## CuAl2-type Cr₂B, O replacing B (OB), with 12.5% oxygen
r²SCAN results
length of lattice vector a: 5.073 Å
c-axis lattice parameter: 4.305 Å
⟨d⟩ from the doped site to its 10 NNs: 2.203 Å
relative change in volume per atom: 0.015 %

## BaSb3 (C2/m), Ge substituting for Sb (3-fold site), 1 in 24
r²SCAN results
length of lattice vector a: 10.93 Å
b lattice parameter: 8.567 Å
c-axis lattice parameter: 6.573 Å
⟨d⟩ from the doped site to its 3 NNs: 2.716 Å
relative change in volume per atom: -0.895 %

## W2Mo2S3Te5 (P3m1), Nb substituting for W (next to 6 Te), 25% Nb
r2SCAN+rVV10 results
length of lattice vector a: 3.398 Å
c-axis lattice parameter: 27.21 Å
⟨d⟩ from the doped site to its 6 NNs: 2.787 Å
relative change in volume per atom: 0.596 %

## zinc-blende BeSe (F-43m), I replacing Se (ISe), with 12.5% iodine
r²SCAN results
length of lattice vector a: 5.244 Å
⟨d⟩ from the doped site to its 4 NNs: 2.666 Å
relative change in volume per atom: 4.833 %

## YPt₆Ga (P4/mmm), Cu replacing Pt (CuPt) (next to 2 Ga, 8 Pt and 2 Y), 1 in every 24 substituted
r²SCAN results
length of lattice vector a: 4.034 Å
c-axis lattice parameter: 7.873 Å
⟨d⟩ from the doped site to its 12 NNs: 2.783 Å
relative change in volume per atom: -0.428 %

## BaHf₃N₄ (P6₃/mmc)
r²SCAN results
length of lattice vector a: 3.273 Å
c-axis lattice parameter: 23.22 Å

## D022 TaPd3 (I4/mmm)
r²SCAN results
length of lattice vector a: 11.69 Å
c-axis lattice parameter: 8.006 Å
experimental value: a = 3.88, c = 7.978 Å (diffraction)

## perovskite LaNiO₃ (R-3c), Te replacing Ni (TeNi), with 25% tellurium
r²SCAN results
length of lattice vector a: 5.648 Å
c-axis lattice parameter: 13.56 Å
⟨d⟩ from the doped site to its 6 NNs: 1.925 Å
relative change in volume per atom: 10.88 %

## Y4Au3Zn (Pmm2)
r²SCAN results
length of lattice vector a: 3.729 Å
b lattice parameter: 4.603 Å
c-axis lattice parameter: 11.05 Å

## Nb₂C (P-3m1), Zr replacing Nb (ZrNb), 1 in every 18 substituted
r²SCAN results
length of lattice vector a: 3.141 Å
c-axis lattice parameter: 5.001 Å
⟨d⟩ from the doped site to its 3 NNs: 2.278 Å
relative change in volume per atom: 0.968 %

## kesterite Cu₂ZnGeS₄, W replacing Ge (WGe), 1 in every 4 substituted
r²SCAN results
length of lattice vector a: 5.314 Å
c-axis lattice parameter: 10.55 Å
⟨d⟩ from the doped site to its 4 NNs: 2.303 Å
relative change in volume per atom: 0.512 %

## CrB-type YSi, In replacing Si (InSi), 1 in every 16 substituted
r²SCAN results
length of lattice vector a: 4.304 Å
b lattice parameter: 10.63 Å
c-axis lattice parameter: 3.871 Å
⟨d⟩ from the doped site to its 2 NNs: 2.665 Å
relative change in volume per atom: 1.859 %